DFT results

formula; space group; case; functional; result; experiment
hexagonal YbAgSn; P-6m2, #187; -; r2SCAN; volume 24 Å³/atom; volume 24.03 Å³/atom (diffraction)
rhombohedral Na3CaY3O7; R3, #146; -; HSE06; volume 13 Å³/atom; -
trigonal Ta2W4Mo3; P3m1, #156; single copper impurity atom; r2SCAN; "heat of solution of Cu 1.73 eV; heat of solution of Cu at saturation 1.73 eV; change of volume by one atom of Cu -2.4 Å³; excess of the heat at saturation over that from the element 0.00 eV"; -
tetragonal HfCo4Si2; P4_2/mnm, #136; -; r2SCAN; theoretical band gap 0.0 eV; -
monoclinic AgMgAlS3; Cc, #9; -; r2SCAN+rVV10; volume 22 Å³/atom; -
trigonal Li5Ga2C12; P-3m1, #164; -; r2SCAN+rVV10; volume 10 Å³/atom; -
hexagonal Zr3Ir3SiB2; P-62m, #189; -; r2SCAN; "density 11.53 g/cm³; energy above competing phases 98 meV/atom; cohesive energy 7.12 eV/atom; states at Fermi level 0.41 per eV per atom"; -
BaSrScGaSnO3; P4/nmm; (100) surface; r2SCAN; work function 2.5 eV; -